Computed values

TiV2WN4 (No. 25) (+0.8% biaxial strain in the (001) plane) was studied in GFN1-xTB (tight binding), where its average volume per atom equals 8.2 Å^3/atom. ordered RbAuI2.5Cl0.5 (No. 8) (-3% biaxial strain in the (100) plane, other dimensions held) was studied in DFT (PBEsol) (remark: doubtful: the gap is so narrow that the bands may be inverted), where its direction-averaged hole mass mh (harmonic mean) equals 0.196 m₀. delafossite CuInO2 (No. 166) (+1% biaxial strain in the (10-10) plane) was studied in DFT-LDA, where its average volume per atom equals 13.5 Å^3/atom. Experiment gives unstrained CuInO2 (R-3m) a volume of 13.60 Å³/atom (diffraction). Within PET-MAD-S 1.6 (machine-learned potential), ordered Ta0.5Nb0.5W (No. 12) (C2/m order with 44% unlike pairs) is found to have an energy relative to the P2/m ordering of -0.311 meV atom⁻¹. 4H-SiC (P63mc) (-1.5% biaxial strain in the (0001) plane) was studied in GW (G0W0@PBEsol), where its theoretical minimum direct energy gap equals 4.224 eV. In experiments on unstrained SiC (3C, F-43m), the smallest direct gap is 6.0 eV (298 K). β-Ge3N4 (P63/m) (-1.2% biaxial strain in the (0001) plane) was studied in DFT (PBEsol), where its relative change in the (0001) interplanar spacing equals 0.625 %. ordered Cd0.625Hg0.375S0.875Se0.125 (No. 160) was studied in PET-OMat-S (machine-learned potential) (remark: without LO-TO splitting), where its highest Γ-point phonon frequency equals 276 cm-1. ordered Ba0.5Ca0.5HfO3 (No. 99) was studied in MACE-MPA-0 (machine-learned potential), where its elastic tensor component C44 equals 25.66 GPa, its Hill-averaged Poisson ratio equals 0.330, its longitudinal sound speed in the polycrystalline material equals 5.457 km s⁻¹, its aggregate shear-wave velocity VS equals 2.752 km s⁻¹ and its θD from elastic constants equals 376.5 K. Ga3B3N5As (P3m1) (+1.5% biaxial strain in the (0001) plane, other dimensions held) was studied in r²SCAN+rVV10, where its density of electronic states g(E) within roughly 0.4 eV on either side of the Fermi level equals 0.100 states/eV per atom, its elastic strain energy equals 5.850 meV atom⁻¹ and its mean in-plane stress (negative in compression) equals 6.639 GPa. ordered LiZn0.5Cd0.5P (No. 115) was studied in DFT (PBE) (remark: without LO-TO splitting), where its highest Γ-point phonon frequency equals 364 cm-1. Within GW (G0W0@PBE), rock-salt CsCl (Fm-3m) is found to have a theoretical minimum direct energy gap of 7.431 eV. When CsCl (Pm-3m) is measured, the band gap is 8.0 eV. Mg2AsBr (No. 166) (+1% biaxial strain in the (10-10) plane) was studied in DFT (PBE), where its average volume per atom equals 23.5 Å^3/atom. Within DFT-LDA, Na2WO4 (Cmcm) is found to have an average volume per atom of 14.2 Å^3/atom. As measured, Na2WO4 (Fd-3m) has a volume of 13.59 Å³/atom (298 K, diffraction). ordered Sn0.75Ge0.25O (No. 8) was studied in DFT-LDA, where its E_form equals -1.22 eV per atom. Within DFT-LDA, ordered Sr0.5Ca0.5HfO3 (No. 121) (-3.6% biaxial strain in the (001) plane) (remark: doubtful) is found to have a direction-averaged hole mass mh (harmonic mean) of 0.745 m₀. LaOH (No. 70) was studied in optB88-vdW, where its direction-averaged hole mass mh (harmonic mean) equals 1.139 m₀. Within optB88-vdW, L12 MnPt3 (No. 221) (spins alternating (111) planes) is found to have an average volume per atom of 15.2 Å^3/atom. Experimentally, MnPt3 (Pm-3m) has a volume of 14.83 Å³/atom (diffraction). GeSi4 (R3m) (+1% uniaxial strain along [0001]) was studied in PET-OMAD-S (machine-learned potential), where its average volume per atom equals 20.6 Å^3/atom. LuCo6Sn6 (No. 191) was studied in DFT (PBE), where its net spin moment equals 0.00 μB/atom. Within MACE-MPA-0+D3(BJ) (machine-learned potential), AlPS4 (No. 23) (+2.4% biaxial strain in the (001) plane) (remark: doubtful: it relaxed to a cell whose proportions differ from the given one's by over 8%) is found to have an elastic strain energy of 5.260 meV atom⁻¹ and a mean in-plane stress (negative in compression) of 1.436 GPa. CoNi2Si6 (No. 139) was studied in DFT (PBE), where its density of electronic states g(E) within roughly 0.2 eV on either side of the Fermi level equals 0.163 states/eV per atom. B5AlN6 (No. 156) was studied in PET-OMAD-S (machine-learned potential), where its elastic tensor component C44 equals 152.4 GPa, its Hill-averaged Poisson ratio equals 0.204, its Vickers hardness HV from an empirical formula equals 35.51 GPa, its longitudinal sound speed in the polycrystalline material equals 13.54 km s⁻¹, its aggregate shear-wave velocity VS equals 8.255 km s⁻¹ and its θD from elastic constants equals 1446 K. Within PET-MAD-S 1.6 (machine-learned potential), BaZnSe2 (No. 156) (at 2 GPa) is found to have an average volume per atom of 31.5 Å^3/atom. Within DFT (PBEsol), ordered Hg0.5Zn0.5Te (No. 6) is found to have a unit-cell edge length a of 4.636 Å, a unit-cell edge length b of 6.597 Å, a lattice parameter c of 12.33 Å, a volumetric mass density of 7.006 g/cm³, an average nearest-neighbor distance ⟨dNN⟩ of 2.650 Å and a lattice angle β of the conventional cell of 100.8 deg. Within PBE+D3(BJ), Ti2Sn3S5Se5 (No. 156) (+3% biaxial strain in the (0001) plane, other dimensions held) (remark: doubtful: the gap is so narrow that the bands may be crossed or inverted) is found to have a theoretical E_gap of 0.03 eV. ZnSiN2 (No. 156) (+2.4% biaxial strain in the (0001) plane) was studied in PBE0@PBE, where its theoretical E_gap equals 2.68 eV. Within DFT (PBE), WCr2B3 (No. 12) is found to have an average volume per atom of 9.1 Å^3/atom. A sheet of BiIn2SbTe6 (+1% uniaxial strain along a shortest lattice vector) was studied in HSEsol (remark: doubtful), where its EA equals 5.28 eV. Within DFT (PBE), FePd (No. 166) is found to have an average volume per atom of 14.0 Å^3/atom. Within PET-MAD-S 1.6 (machine-learned potential), Al2GaP3 (No. 9) (+1.5% biaxial strain in the (001) plane) is found to have an average volume per atom of 20.9 Å^3/atom. Within PET-MAD-S 1.6 (machine-learned potential), Cr3TaCN3 (No. 156) (+1.6% uniaxial strain along [0001], other dimensions held) is found to have a lowest optical phonon frequency at Γ (imaginary shown as negative) of 133.9 cm-1. GeTi2C2Sn (P3m1) was studied in MACE-MPA-0 (machine-learned potential), where its average volume per atom equals 16.7 Å^3/atom.